Calculated properties

According to AM05, Mg4LaZn (P4/mmm) (remark: doubtful) has a near-Fermi-level density of states (DOS, window half-width ≈ 0.2 eV) of 0.486 states/eV per atom.

At the mTASK level, VZr2TiN4 (Cmmm) (remark: doubtful) shows a near-Fermi-level density of states (DOS, window half-width ≈ 0.2 eV) of 0.209 states/eV per atom, a spin polarization P close to the Fermi level of -71.01 % and a maximum site-projected spin moment of 2.382 μB.

At the LDA level, Au2PdSn (R3m) (on the lattice of Au2CuSn) shows a near-Fermi-level density of states (DOS, window half-width ≈ 0.2 eV) of 0.401 states/eV per atom and a Fermi-surface average of vF of 8.181 10⁵ m/s.

At the LDA level, CuAl4Si (R-3m) shows a near-Fermi-level density of states (DOS, window half-width ≈ 0.2 eV) of 0.303 states/eV per atom.

At the GAM level, Mo2Rh (Cmme) shows a near-Fermi-level density of states (DOS, window half-width ≈ 0.2 eV) of 0.840 states/eV per atom.

According to PBEsol, CdO (P63/mmc) has a near-Fermi-level density of states (DOS, window half-width ≈ 0.2 eV) of 0.153 states/eV per atom, a Fermi-surface average of vF of 1.755 10⁵ m/s, a Hill-averaged shear modulus GH of 24.46 GPa, an isotropic Young's modulus in the Voigt–Reuss–Hill (VRH) scheme of 68.60 GPa, a relative energy (rocksalt phase = 0) of 31.88 meV atom⁻¹ and a ν (Hill average) of 0.402.

At the OFR2 level, Ba2Li (I4/mcm) shows a near-Fermi-level density of states (DOS, window half-width ≈ 0.2 eV) of 1.490 states/eV per atom.

Experimentally, W (Im-3m) has a product of resistivity and mean free path of 10.1 10⁻¹⁶ Ω m² (film, by Fuchs' model, Fuchs-Sondheimer fit of resistivity against thickness). Experimentally, unstrained W (Im-3m) has a plasma energy of 7 eV (infrared surface-wave interferometry), a plasma energy of 6.4 eV and a plasma energy of 6.41 eV (Drude fit by eye to infrared optical constants). At the optB86b-vdW level, W (Im-3m) (+0.5% uniaxial strain along [111]) shows a near-Fermi-level density of states (DOS, window half-width ≈ 0.2 eV) of 0.461 states/eV per atom, a Fermi-surface average of vF of 8.192 10⁵ m/s, a ħω_p (directional average) of 7.711 eV, an in-plane Drude plasma frequency of 7.706 eV, an intraband plasma energy for polarisation parallel to the c axis of 7.722 eV and a product of resistivity and electron mean free path, averaged over directions of 8.126 10⁻¹⁶ Ω m².

At the LAK level, LuPd4In (F-43m) (on the lattice of LuCu4In) shows a near-Fermi-level density of states (DOS, window half-width ≈ 0.2 eV) of 0.470 states/eV per atom.

According to HSE06, Sc3CuIn3Si2 (P-62m) has a near-Fermi-level density of states (DOS, window half-width ≈ 0.2 eV) of 0.418 states/eV per atom.

According to LDA, VMo3Ga2C2 (P3m1) has a near-Fermi-level density of states (DOS, window half-width ≈ 0.2 eV) of 0.677 states/eV per atom.

According to r2SCAN-L, B20 PtAl (+3.6% uniaxial strain along [111]) has a near-Fermi-level density of states (DOS, window half-width ≈ 0.2 eV) of 0.223 states/eV per atom, a strain energy of 10.67 meV atom⁻¹ and a longitudinal stress in uniaxial tension (+) or compression (−) of 6.362 GPa.

According to HISS, CuAl7 (P-1) (on the lattice of AgAl7) has a near-Fermi-level density of states (DOS, window half-width ≈ 0.2 eV) of 0.336 states/eV per atom.

At the PBEsol level, Ru4RhAl5 (P4/m) shows a near-Fermi-level density of states (DOS, window half-width ≈ 0.2 eV) of 0.686 states/eV per atom, a Hill-averaged shear modulus GH of 114.7 GPa, an isotropic Young's modulus in the Voigt–Reuss–Hill (VRH) scheme of 292.9 GPa, a stiffness matrix element C11 of 366.5 GPa, a stiffness matrix element C12 of 133.5 GPa and a stiffness matrix element C13 of 155.7 GPa.

At the AM05 level, CoSi (P63/mmc) shows a near-Fermi-level density of states (DOS, window half-width ≈ 0.2 eV) of 0.499 states/eV per atom and a Fermi-surface average of vF of 5.301 10⁵ m/s.

At the r2SCAN level, NbWTiC3 (P3m1) (on the lattice of NbWSiC3) shows a near-Fermi-level density of states (DOS, window half-width ≈ 0.2 eV) of 0.392 states/eV per atom.

According to PBEsol, SrMn2Sb2 (P-3m1) (remark: not the ground state) has a near-Fermi-level density of states (DOS, window half-width ≈ 0.2 eV) of 1.209 states/eV per atom, a spin polarization P close to the Fermi level of -51.57 % and a maximum site-projected spin moment of 3.246 μB.

According to HSE06, LaScSe2 (R-3m) has a near-Fermi-level density of states (DOS, window half-width ≈ 0.2 eV) of 0.412 states/eV per atom and a Fermi-surface average of vF of 6.688 10⁵ m/s.

According to PBEsol, TiLi2 (P6/mmm) has a near-Fermi-level density of states (DOS, window half-width ≈ 0.2 eV) of 0.897 states/eV per atom, a Fermi-surface average of vF of 3.305 10⁵ m/s, a Hill-averaged shear modulus GH of 18.95 GPa, an isotropic Young's modulus in the Voigt–Reuss–Hill (VRH) scheme of 48.68 GPa, a stiffness matrix element C11 of 63.75 GPa and a stiffness matrix element C12 of 26.32 GPa.

According to r2SCAN+rVV10, CaIrGaMg (R3m) has a near-Fermi-level density of states (DOS, window half-width ≈ 0.2 eV) of 0.601 states/eV per atom and a Fermi-surface average of vF of 4.432 10⁵ m/s.

At the vdW-DF3-opt2 level, Pb4CGe3 (P-4m2) (+3% biaxial strain in the (001) plane, other dimensions held) shows a near-Fermi-level density of states (DOS, window half-width ≈ 0.2 eV) of 0.285 states/eV per atom, a strain energy of 14.98 meV atom⁻¹ and a direction-averaged in-plane stress σip (positive for tension) of 2.640 GPa.

At the PBEsol level, MoW3 (Immm) shows a near-Fermi-level density of states (DOS, window half-width ≈ 0.2 eV) of 0.490 states/eV per atom and a Fermi-surface average of vF of 7.330 10⁵ m/s.

At the OFR2 level, MgAg2Zn3 (P6/mmm) (on the lattice of MgPd2Zn3) shows a near-Fermi-level density of states (DOS, window half-width ≈ 0.2 eV) of 0.272 states/eV per atom.

At the PBEsol level, Hf2Ta2CN2 (Imm2) shows a near-Fermi-level density of states (DOS, window half-width ≈ 0.2 eV) of 0.364 states/eV per atom, a Hill-averaged shear modulus GH of 149.3 GPa, an isotropic Young's modulus in the Voigt–Reuss–Hill (VRH) scheme of 377.4 GPa, a ν (Hill average) of 0.264, a longitudinal wave velocity of the polycrystalline aggregate of 5.686 km/s and an aggregate shear-wave velocity VS of 3.222 km/s.